DFT (LDA) gives NbMoSe4 (space group Pm) a density of states within about 0.2 eV of the Fermi level of 0.584 states/eV per atom. WC gives CuAlF6 (space group No. 148) a net magnetic moment of 0.2 μB per atom. DFT-HSE06 predicts that H6VO3F3 (space group R3m) (at 6 GPa) has a net magnetic moment of 0.2 μB per atom. DFT-r2SCAN predicts that In3GaP2As2 (space group No. 38) has a calculated band gap of 0.4 eV. DFT-PBEsol predicts that bismuth niobate (space group No. 36) (+2% strain along the [010] axis, no transverse cell relaxation) has a hole mass (harmonic mean over directions) of 1.429 m_e, an energy relative to the unstrained cell of 1.363 meV/atom and a uniaxial stress, positive in tension of 1.998 GPa. TM predicts that Ne (space group Fm-3m) (at 4.5 GPa) has a calculated band gap of 12.4 eV. As measured, Ne (solid, Fm-3m) at ambient pressure has a band gap of 21.4 eV (between occupied and unoccupied single-particle bands). DFT-r2SCAN gives Pd2Zn3 (space group No. 164) (under biaxial strain of +2% in the (0001) plane) a lattice constant a of 4.308 Å, a lattice constant c of 5.081 Å, a density of 8.316 g/cm³, a mean distance to the nearest neighbour of 2.530 Å, a shortest distance from Zn to its first shell of neighbours of 2.510 Å and a longest distance from Zn to its first shell of neighbours of 3.059 Å. PET-OMat-S (machine-learned potential) predicts that PdCu2In2 (space group No. 166) (remark: without LO-TO splitting) has a highest zone-center phonon frequency of 169 cm⁻¹. DFT-r2SCAN gives Ir3Se2Te4 (space group No. 12) (ε_[100] = -0.75%, uniaxial) a volume of 23 Å³ per atom. rSCAN gives BaAlBr6 (space group No. 225) (3 GPa) a density of states within about 0.2 eV of the Fermi level of 1.117 states/eV per atom. DFT-r2SCAN predicts that MnCo2B4 (space group No. 71) (↑↓↑↓ spin order) has a net magnetic moment of 0.0 μB per atom. PET-OMat-S (machine-learned potential) gives wurtzite-kesterite copper zinc silicon sulfide (ε_[100] = -0.5%, uniaxial) a volume of 18 Å³ per atom. When unstrained Cu2ZnSiS4 (Pmn21) is measured, the volume is 18.26 Å³/atom (296 K, diffraction). DFT-r2SCAN gives β-uranium disilicide (under biaxial strain of +1% in the (10-10) plane) a lowest optical phonon at the zone centre (negative if imaginary) of 56.38 cm⁻¹. DFT-HSE06 gives Zr4NbC4 (space group No. 87) a lowest optical phonon at the zone centre (negative if imaginary) of 184.7 cm⁻¹. SOGGA11 predicts that Hf2MoSiC4 (space group P3m1) (P3m1 order with 40% unlike pairs) has a density of states within about 0.4 eV of the Fermi level of 0.298 states/eV per atom. HISS gives Ir2Co3PtAl2 (space group No. 47) (under biaxial strain of -1% in the (001) plane) a density of states within about 0.2 eV of the Fermi level of 0.222 states/eV per atom, a spin polarisation near the Fermi level of -19.11 % and a largest spin moment on one atom of 2.188 μB. DFT-r2SCAN predicts that MgAl2SiO6 (space group R-3) has a hole mass (harmonic mean over directions) of 1.941 m_e, a shear modulus (Hill average) of 147.7 GPa, a Young's modulus (Hill average) of 359.8 GPa, an elastic constant C11 of 452.4 GPa and an elastic constant C12 of 120.7 GPa. DFT-PBEsol gives Y2Si2O7 (space group Fd-3m) a hole mass (harmonic mean over directions) of 1.448 m_e, a shear modulus (Hill average) of 140.2 GPa, a Young's modulus (Hill average) of 351.0 GPa, an elastic constant C11 of 427.6 GPa and an elastic constant C12 of 139.3 GPa. Experiment gives Y2Si2O7 (C2/m) a shear modulus of 65 GPa. Experiment gives Y2Si2O7 (beta (type C), C2/m) a Young's modulus of 188 GPa (ceramic, 300 K, nanoindentation). SevenNet-l3i5 (machine-learned potential) gives Pb2TiBiSe6 (space group No. 148) (under biaxial strain of -1% in the (0001) plane) a volume of 28 Å³ per atom. vdW-DF predicts that Sr2PbB3P3O15 (space group No. 5) (ε_[100] = +2%, uniaxial) has a calculated band gap of 5.0 eV. DFT-HSE06 gives Tl2Te5 (space group Cmc21) a calculated band gap of 0.3 eV. evGW0@r2SCAN gives NiTa2Cl12 (space group No. 2) a calculated band gap of 4.6 eV. DFT-PBEsol predicts that Pb5S2Se2Te (space group No. 12) has a formation energy of -0.5 eV per atom. DFT-r2SCAN predicts that TaNb2Mo3 (space group P2/m) (-1.5% biaxial strain in the (001) plane, other dimensions held) has a mean distance to the nearest neighbour of 2.728 Å, a shortest distance from Mo to its first shell of neighbours of 2.725 Å and a longest distance from Mo to its first shell of neighbours of 2.808 Å. DFT-r2SCAN gives CoIrHf3Si4 (space group Cm) a formation energy of -0.8 eV per atom. WC gives Ag2HfSSe2 (space group No. 12) a calculated band gap of 0.6 eV. optB86b-vdW gives FeCr2S4 (space group Fd-3m) (remark: not the ground state) a volume of 17 Å³ per atom. In the lab, it shows a volume of 17.85 Å³/atom (diffraction). mBJ predicts that C10H6Tl2F4N4 (space group No. 12) has a calculated smallest direct gap of 2.911 eV. DFT-r2SCAN gives CClN (space group No. 59) (3 GPa) a calculated band gap of 5.7 eV. DFT-PBEsol predicts that Cu2In3Sn (space group No. 65) has a formation energy of 0.2 eV per atom. PBEsol+DMFT gives Mg2Co2Ga3 (space group No. 12) a largest lasting moment of a d shell in the paramagnet of 0.198 μB, a largest instantaneous moment of a d shell of 1.337 μB and a mass enhancement of the quasiparticles of 1.363. DFT-r2SCAN gives TaW3NiSi7 (space group No. 25) (remark: doubtful: it includes the strain energy of another functional's geometry) a formation energy of 0.2 eV per atom.